Computed values

According to SevenNet-l3i5 (machine-learned potential), MnIr2Al3 [P4/mmm, #123] has a volume per atom of 13.5 Å^3/atom.
According to GAM, BeCuS2 [P-4m2, #115] has a volume per atom of 16.6 Å^3/atom.
At the DFT-LDA level, barium orthothiophosphate (Ba3P2S8) [P-3m1, #164] shows a volume per atom of 23.8 Å^3/atom.
According to r2SCAN meta-GGA, WMoSiGe3 [Cm] has a volume per atom of 14.6 Å^3/atom.
At the MACE-MPA-0 (machine-learned potential) level, Ba2PbSrO4 [Cmmm] shows a volume per atom of 20.0 Å^3/atom.
According to HSE12s, Sr2Au3Al [Pmm2] has a volume per atom of 25.9 Å^3/atom.
According to DFT (PBEsol), Ir12CoRu2 [I4/m, #87] has a volume per atom of 13.7 Å^3/atom.
According to PET-OMAD-S (machine-learned potential), CdHgZn2Se4 [Cm] has a volume per atom of 25.3 Å^3/atom.
At the r2SCAN meta-GGA level, FrCdP [P4/nmm, #129] shows a volume per atom of 31.7 Å^3/atom.
According to HSE06+D3(BJ), ZrTiSSe3 [P1, #1] has a volume per atom of 21.6 Å^3/atom.
According to r2SCAN meta-GGA, LaNiGe2 [Pnma, #62] has a volume per atom of 19.6 Å^3/atom.
At the r2SCAN+D3(BJ) level, Ga2TeS [P63mc, #186] shows a volume per atom of 25.9 Å^3/atom.
At the AM05 level, CsICl6 [R-3m, #166] shows a volume per atom of 33.7 Å^3/atom.
In experiments on MgNi2Sb (Fm-3m), the volume is 13.84 Å³/atom (diffraction). According to r2SCAN meta-GGA, L21 MgNi2Sb has a volume per atom of 14.3 Å^3/atom.
According to DFT (PBEsol), Sr4Ni2AgAuAl8 [Cm, #8] has a volume per atom of 21.6 Å^3/atom.
According to PET-OMAD-S (machine-learned potential), Hf4N [Cmmm] has a volume per atom of 18.0 Å^3/atom.
According to DFT (PBEsol), CdFeGe2O6 [C2/c] has a volume per atom of 11.9 Å^3/atom.
According to HSE06 hybrid DFT, LuGaC [P21/m] has a volume per atom of 15.2 Å^3/atom.
According to DFT-LDA, CrPd3 [Pm-3m, #221] has a volume per atom of 13.6 Å^3/atom.
According to SevenNet-l3i5 (machine-learned potential), BaY2SeS2 [C2/m, #12] has a volume per atom of 25.5 Å^3/atom.
At the r2SCAN meta-GGA level, Co4Ru3Ni [P-4m2] (remark: doubtful) shows a volume per atom of 12.0 Å^3/atom.
According to EAM (force field), CoPt3CuNi3 [C2, #5] has a volume per atom of 12.1 Å^3/atom.
In experiments on Zr2Ni7 (C2/m), the volume is 12.76 Å³/atom (diffraction). At the r2SCAN meta-GGA level, Zr2Ni7 [C2/m, #12] shows a volume per atom of 12.6 Å^3/atom.
When DyRu2Si2 (I4/mmm) is measured, the volume is 16.04 Å³/atom (diffraction). According to PET-OMat-S (machine-learned potential), DyRu2Si2 [Fmmm] has a volume per atom of 16.7 Å^3/atom.
Measurements on NiS2 (Pa-3) find a volume of 15.24 Å³/atom (135 K, diffraction). At the PET-OMat-S (machine-learned potential) level, nickel disulfide (NiS2) [Pnnm, #58] shows a volume per atom of 15.1 Å^3/atom.
At the DFT (PBEsol) level, Ga2SiTe [I-42d, #122] shows a volume per atom of 25.8 Å^3/atom.
At the DFT (PBEsol) level, LaScRu2O6 [R3, #146] shows a volume per atom of 12.0 Å^3/atom.
According to SevenNet-0 (machine-learned potential), TaWNi12Ga2 [I4/mmm] has a volume per atom of 11.8 Å^3/atom.
According to SevenNet-0 (machine-learned potential), Ta2AlC [Cmcm, #63] has a volume per atom of 14.5 Å^3/atom.
According to HSE06 hybrid DFT, BaRuP [P4/nmm, #129] has a volume per atom of 27.1 Å^3/atom.
According to HSE06 hybrid DFT, KRbSn2S3 [R-3m, #166] has a volume per atom of 35.7 Å^3/atom.
According to r2SCAN meta-GGA, Sc2NiAg [P4/mmm, #123] has a volume per atom of 17.7 Å^3/atom.